Task: estimate the DFT (PBEsol) result for TiMn$_2$ intermetallic (P6$_3$/mmc) (-1.5% uniaxial strain parallel to [1$\bar{1}$00]).
Answer: electronic DOS in a window of about ±0.4 eV centered on the Fermi energy 1.280 states/eV per atom, strain-induced change in total energy 1.389 meV/atom and uniaxial stress σ (positive in tension) -2.533 GPa

Task: estimate the DFT (PBE) result for Mo$_2$Ru$_5$Co intermetallic (Amm2) ((010) plane strained biaxially by +2%).
Answer: electronic DOS in a window of about ±0.2 eV centered on the Fermi energy 0.929 states/eV per atom, strain-induced change in total energy 18.57 meV/atom and avg. in-plane stress (+ = tension) 10.64 GPa

Q: What does DFT (PBE) give for the tungsten molybdenum sulfide WMo$_3$S$_8$ (Pmm2)?
A: The calculated smallest valence-to-conduction band gap at the same k-point is 1.410 eV.

Q: What does DFT (PBEsol) give for the tungsten molybdenum silicide WMoSi$_4$ (P2) (-2.4% equibiaxial strain in (001), other strain components zero)?
A: The strain-induced change in total energy is 30.09 meV/atom and the avg. in-plane stress (+ = tension) is -15.86 GPa.

Q: What does r2SCAN meta-GGA give for Pd$_2$Ni$_3$ intermetallic (Immm) (ISPIN = 1) (remark: doubtful)?
A: The electronic DOS in a window of about ±0.4 eV centered on the Fermi energy is 1.820 states/eV per atom.

Task: estimate the HSE06@PBE result for Sn2ZnO3 (C2/m) (+3% biaxial strain in the (001) plane).
Answer: calculated band gap E$_g$ 2.0 eV

Q: What does DFT-LDA give for La$_2$Ti$_2$O$_7$ (lanthanum dititanate) (Fd$\bar{3}$m) (lattice parameters set to La$_2$Zr$_2$O$_7$ values)?
A: The effective mass of electrons is 0.96 m_e.

Task: estimate the DFT (PBE) result for the mercury cadmium telluride Hg$_2$CdTe$_3$ (C2) ((001) plane strained biaxially by +2.4%).
Answer: mean atomic volume 35 Å³ per atom

Task: estimate the DFT (PBEsol) result for FeCoNi$_2$ intermetallic (Pmm2).
Answer: density 9.037 g cm⁻³, nearest-neighbor distance averaged over all atoms 2.456 Å, unit cell dimension a 3.483 Å, b lattice parameter 3.511 Å, c-axis lattice parameter 10.47 Å and average distance from the Co site to its 12 nearest neighbors 2.470 Å

Task: estimate the HSE06@PBE result for GeSi$_5$N$_8$ (I$\bar{4}$) (+1.5% uniaxial strain parallel to [110]).
Answer: calculated smallest valence-to-conduction band gap at the same k-point 5.386 eV

Q: What does PET-OMat-S+D3(BJ) (machine-learned potential) give for Rb$_2$NiF$_6$ (rubidium hexafluoronickelate(IV)) (Fm$\bar{3}$m) ((001) plane strained biaxially by +2%)?
A: The strain-induced change in total energy is 1.283 meV/atom and the avg. in-plane stress (+ = tension) is 0.604 GPa.

Task: estimate the PET-MAD-S 1.6 (machine-learned potential) result for rutile tin dioxide ((110) plane strained biaxially by -2.4%).
Answer: mean atomic volume 12 Å³ per atom
When unstrained SnO2 (P42/mnm) is measured, the volume is 11.92 Å³/atom (diffraction).